Calculated properties

DFT-PBEsol run on orthorhombic IrRu3O8 in Immm, no. 71 finished: bulk modulus = 290 GPa
PET-OMAD-S (machine-learned potential) run on diamond-cubic Ge in Fd-3m finished: bulk modulus = 63 GPa [observed: bulk modulus 75 GPa (diamond, 300 K)]
rigid-ion Morse (force field) run on trigonal ZrGe2O6 in P-31m, no. 162 finished: bulk modulus = 266 GPa
PET-OMat-S (machine-learned potential) run on tetragonal CoNi2Pt2Pd in I-4m2, no. 119 finished: bulk modulus = 194 GPa
GFN1-xTB (tight binding) run on LiCu3Cl4 in I-42m finished: bulk modulus = 48 GPa
MACE-MPA-0 (machine-learned potential) run on rhombohedral BaMgSeSO8 in R3, no. 146 finished: bulk modulus = 47 GPa
DFT-PBEsol run on tetragonal KHBr2 in I4/mcm, no. 140 finished: bulk modulus = 13 GPa
DFT-PBEsol run on orthorhombic TaPt2Si3 in Pmc21, no. 26 finished: bulk modulus = 200 GPa
DFT-PBEsol run on tetragonal ordered Cd0.4Hg0.4Zn0.2S in I-4m2, no. 119 finished: bulk modulus = 64 GPa
DFT-HSE06 run on zinc-blende MnTe finished: bulk modulus = 41 GPa [observed: MnTe (F-43m): bulk modulus 37 GPa (film, from Brillouin-scattering elastic constants)]
SevenNet-0 (machine-learned potential) run on SrCa2Al in P4/mmm finished: bulk modulus = 16 GPa
PET-OMat-S (machine-learned potential) run on hexagonal Zr6MnSn2 in P-62m, no. 189 finished: bulk modulus = 103 GPa
PET-OMat-S (machine-learned potential) run on tetragonal ZrTa5Ir2 in P-4m2, no. 115 finished: bulk modulus = 214 GPa
DFT-PBEsol run on tetragonal Nb4VIr5 in P4/mmm, no. 123 finished: bulk modulus = 284 GPa
DFT-PBEsol run on orthorhombic Sn2Si2CGe3 in Cmm2, no. 35 finished: bulk modulus = 79 GPa
DFT-PBEsol run on hexagonal Ca2Pb3As3O12Cl in P63/m, no. 176 finished: bulk modulus = 65 GPa